First-principles data

MACE-MPA-0 (machine-learned potential) gives LuScSi2O7 (C2) (remark: without LO-TO splitting) a highest-frequency Γ mode without LO–TO splitting of 1064 cm^-1.

EAM (force field) gives intermetallic Fe2Ni3 (R-3m, rhombohedral) (remark: without LO-TO splitting) a highest-frequency Γ mode without LO–TO splitting of 399 cm^-1.

MACE-MPA-0 (machine-learned potential) predicts that cubic perovskite KNiF3 (Pm-3m, cubic) (-0.75% biaxial strain in the (001) plane) (remark: not the ground state; without LO-TO splitting) has a highest-frequency Γ mode without LO–TO splitting of 419 cm^-1. When unstrained KNiF3 (Pm-3m) is measured, the highest zone-centre phonon is 448 cm⁻¹ (at room temperature, by infrared reflectivity).

DFT-PBE predicts that sodium lutetium sulfide (NaLuS2) (R-3m, rhombohedral) (remark: without LO-TO splitting) has a highest-frequency Γ mode without LO–TO splitting of 278 cm^-1.

PET-MAD-S 1.6 (machine-learned potential) predicts that 4H-Ge (+3.6% shear strain between [1-100] and [11-20]) (remark: without LO-TO splitting) has a highest-frequency Γ mode without LO–TO splitting of 288 cm^-1. In the lab, unstrained Ge (diamond, Fd-3m) shows a highest zone-centre phonon of 300.7 cm⁻¹ (single crystal, 298 K, Raman scattering).

PBE+D4 predicts that copper selenide (CuSe3) (P4/mmm, tetragonal) (remark: without LO-TO splitting) has a highest-frequency Γ mode without LO–TO splitting of 299 cm^-1.

DFT-PBE gives intermetallic Sn2MgIn (Fm-3m, cubic) (remark: without LO-TO splitting) a highest-frequency Γ mode without LO–TO splitting of 135 cm^-1.

DFT (LDA) gives rock salt LiCl (+1% biaxial strain in the (110) plane) (remark: without LO-TO splitting) a highest-frequency Γ mode without LO–TO splitting of 226 cm^-1. When LiCl (Fm-3m) is measured, the highest zone-centre phonon is 201 cm⁻¹ (film, far-infrared transmission).

DFT-PBE gives zirconium tin oxide (ZrSnO4) (Cmmm, orthorhombic) (on the lattice of GeSnO4) (remark: without LO-TO splitting) a highest-frequency Γ mode without LO–TO splitting of 898 cm^-1.

DFT-PBEsol predicts that In5N3As2 (I-4m2) (remark: without LO-TO splitting) has a highest-frequency Γ mode without LO–TO splitting of 465 cm^-1.

MACE-MPA-0+D3(BJ) (machine-learned potential) predicts that NbOI2 (C2, monoclinic) (-1% uniaxial strain along [001]) (remark: without LO-TO splitting) has a highest-frequency Γ mode without LO–TO splitting of 455 cm^-1. Measurements on unstrained NbOI2 (C2) find a highest zone-centre phonon of 612 cm⁻¹ (Raman).

DFT (r2SCAN) gives indium oxide (In2O) (Pn-3m, cubic) (remark: without LO-TO splitting) a highest-frequency Γ mode without LO–TO splitting of 326 cm^-1.